DFT results

We ran HSE06 on Al₅NiAgRh (P3m1, #156) and found that its DOS near E_F (about ±0.2 eV) is 0.178 states/eV per atom.
When CuNi (Pm-3m, #221) is calculated with LDA, the DOS near E_F (about ±0.2 eV) is 1.695 states/eV per atom, the average electron speed at the Fermi level is 1.800 10⁵ m/s, the DOS spin polarization near E_F is -22.24 % and the largest on-site spin moment is 0.099 Bohr magnetons.
When SnCuAu₂ (Fm-3m, #225) (at 2 GPa) is calculated with WC, the calculated electronic band gap is 0.00 eV.
When TaSrO₃ (I4/mcm, #140) is calculated with WC, the DOS near E_F (about ±0.2 eV) is 0.245 states/eV per atom.
When AlGa₃N₃P (R3m, #160) (ordered, space group Cm, 50% unlike pairs) is calculated with HSE06, the calculated electronic band gap is 0.94 eV.
We ran PBEsol on V₂MgS₄ (Fd-3m, #227) (collinear uudd ordering) and found that its ⟨d_NN⟩ is 2.403 Å.
When Cu₂Se₃ (R-3m, #166) is calculated with HSE06+D3(BJ), the DOS near E_F (about ±0.2 eV) is 0.447 states/eV per atom.
When Cr₇V (I4/mmm, #139) (at 6 GPa) is calculated with HSE06, the V/N is 11.1 Å³ per atom.
When Sn₄CuPd (P4/mmm, #123) is calculated with PBEsol, the compression modulus is 84 GPa.
We ran PBEsol+DMFT on W₆NbTa (P4/mmm, #123) and found that its max. long-lived d moment (PM state) is 0.000 Bohr magnetons, its maximum instantaneous local moment of a d shell is 1.692 Bohr magnetons and its QP mass enhancement is 1.007.
When Cu₃Au (I4/mmm, #139) (+3% [001] uniaxial strain) is calculated with PET-OMat-S (machine-learned potential), the strain energy per atom is 2.587 meV per atom and the uniaxial stress (tension positive) is 2.185 GPa.
We ran rev-vdW-DF2 on SbB₂NAs₂ (Imm2, #44) and found that its V/N is 15.4 Å³ per atom.
We ran HSE06 on Ga₃InPAs₂Sb (P1, #1) and found that its density is 5.237 g/cm³, its ⟨d_NN⟩ is 2.463 Å, its a is 5.838 Å, its b-axis length is 5.840 Å, its lattice constant c is 7.123 Å and its ⟨d_NN⟩ (In site, 4-fold coordination) is 2.640 Å.
We ran PET-OMat-S (machine-learned potential) on Bi₂PtNiO₈ (P2/m, #10) and found that its G_H is 67.68 GPa, its VRH Young's modulus is 174.5 GPa, its ν_H is 0.289, its longitudinal wave speed c_L in a polycrystal is 5.128 km/s, its transverse sound velocity v_t of the polycrystalline aggregate is 2.793 km/s and its Debye temperature derived from elastic moduli is 397.0 K.
When Co3Pd4Ni (Pmm2) (-0.5% uniaxial strain along [010]) is calculated with HSE12s, the DOS near E_F (about ±0.2 eV) is 0.330 states/eV per atom, the DOS spin polarization near E_F is -38.11 % and the largest on-site spin moment is 2.654 Bohr magnetons.
When WTi₂C₂ (P4/mbm, #127) is calculated with PET-MAD-S 1.6 (machine-learned potential), the C44 is 153.2 GPa, the ν_H is 0.224, the longitudinal wave speed c_L in a polycrystal is 6.835 km/s, the transverse sound velocity v_t of the polycrystalline aggregate is 4.075 km/s and the Debye temperature derived from elastic moduli is 611.7 K.
We ran PET-OMat-S (machine-learned potential) on Heusler SnCo₂Hf and found that its V/N is 15.2 Å³ per atom. Experimentally, it has a volume of 15.03 Å³/atom (diffraction).
We ran PET-OMAD-S+D3(BJ) (machine-learned potential) on WSeTe (C2/m, #12) (ordered, space group C2/m, 55% unlike pairs) and found that its energy relative to the C2/m ordering with 65% unlike pairs is 1.783 meV per atom.
We ran r2SCAN on Pb₃NiBa (I4mm, #107) and found that its C33 is 81.85 GPa, its C44 is 21.63 GPa, its ν_H is 0.299, its longitudinal wave speed c_L in a polycrystal is 2.942 km/s, its transverse sound velocity v_t of the polycrystalline aggregate is 1.574 km/s and its Debye temperature derived from elastic moduli is 172.0 K.
When FeRuHfGe (F-43m, #216) is calculated with r²SCAN+rVV10, the V/N is 14.0 Å³ per atom.
We ran PET-MAD-S 1.6 (machine-learned potential) on Li2CdGeS4 (I-42m) and found that its lowest zone-centre optic mode frequency (negative when imaginary) is 81.98 cm-1.
When Sn₃Pd₂U (P6/mmm, #191) is calculated with r2SCAN (remark: not the ground state), the V/N is 22.4 Å³ per atom.
We ran optB88-vdW on PdCoIr₂Si₂ (P3m1, #156) ((0001) biaxial strain, ε = -2%) and found that its DOS near E_F (about ±0.4 eV) is 0.656 states/eV per atom, its DOS spin polarization near E_F is -26.88 % and its largest on-site spin moment is 1.135 Bohr magnetons.
We ran HSE12 on AlZnZr₂ (Pmmm, #47) and found that its compression modulus is 107 GPa.